{"formula": "La4GePTe2", "sg": "Imma, no. 74", "case": "Imma atomic arrangement with 62% mixed pairs", "xc": "MACE-MPA-0 (machine-learned potential)", "formation energy [eV/atom]": -1.47}
{"formula": "Cu2Ge2SSe3", "sg": "Cmmm", "xc": "PBEsol+D3(BJ)", "remark": "doubtful: it includes the strain energy of another functional's geometry", "formation energy [eV/atom]": -0.14}
{"formula": "V2Cu5Ni", "sg": "P-4m2, no. 115", "xc": "SevenNet-l3i5 (machine-learned potential)", "volume [Å³/atom]": 12.3}
{"formula": "C4N5Se3", "sg": "P-1, no. 2", "case": "constrained to the C4N5S3 lattice", "xc": "r²SCAN", "density of states within about 0.4 eV of the Fermi level [states/eV per atom]": 0.172}
{"formula": "RnF3", "sg": "P21/c", "xc": "PET-MAD-S 1.6+D3(BJ) (machine-learned potential)", "bulk modulus [GPa]": 17}
{"formula": "LaLi5", "sg": "F-43m, no. 216", "xc": "GGA-PBEsol", "volume [Å³/atom]": 22.5}
{"formula": "Ti5Co6Cu", "sg": "Immm, no. 71", "case": "+1.5% uniaxial deformation along [001]", "xc": "EAM (force field)", "remark": "doubtful: it relaxed to a cell whose proportions differ from the given one's by over 8%", "volume [Å³/atom]": 13.8}
{"formula": "ilmenite-type zinc metagermanate", "sg": "R-3, no. 148", "case": "ε_biax = -1.5% in the (11-20) plane", "xc": "PET-MAD-S 1.6 (machine-learned potential)", "energy relative to the unstrained cell [meV/atom]": 4.873, "mean in-plane stress, positive in tension [GPa]": -5.398}
{"formula": "ordered Hf1.5Zr0.5CS", "sg": "P-3m1, no. 164", "xc": "PET-OMat-S (machine-learned potential)", "formation energy [eV/atom]": -1.38}
{"formula": "Ga2In2Te5Se", "sg": "P1", "xc": "PET-OMat-S (machine-learned potential)", "remark": "without LO-TO splitting", "highest zone-center phonon [cm-1]": 212}
{"formula": "LaLu2O4", "sg": "Cmcm", "xc": "r²SCAN", "elastic Debye temperature [K]": 403.1}
{"formula": "TlInF2", "sg": "Amm2, no. 38", "xc": "HSE", "computed smallest direct gap [eV]": 2.311}
{"formula": "CoAu2CuBi2", "sg": "C2/m, no. 12", "xc": "PET-OMat-S (machine-learned potential)", "volume [Å³/atom]": 20.3}
{"formula": "Ca2Al2Te5", "sg": "P-3m1, no. 164", "case": "ε_biax = +0.8% in the (0001) plane", "xc": "rev-vdW-DF2", "volume [Å³/atom]": 33.2}
{"formula": "La5Sb3", "sg": "P63/mcm, no. 193", "xc": "LDA", "remark": "doubtful: it includes the strain energy of another functional's geometry", "formation energy [eV/atom]": -1.04, "expt.": "formation enthalpy -853.7 kJ/mol, or -1.106 eV/atom (300 K, direct-reaction isoperibol calorimetry)"}
{"formula": "CrHfF6", "sg": "I4/mmm, no. 139", "xc": "CAM-B3LYP", "magnetic moment [μB/atom]": 0.50}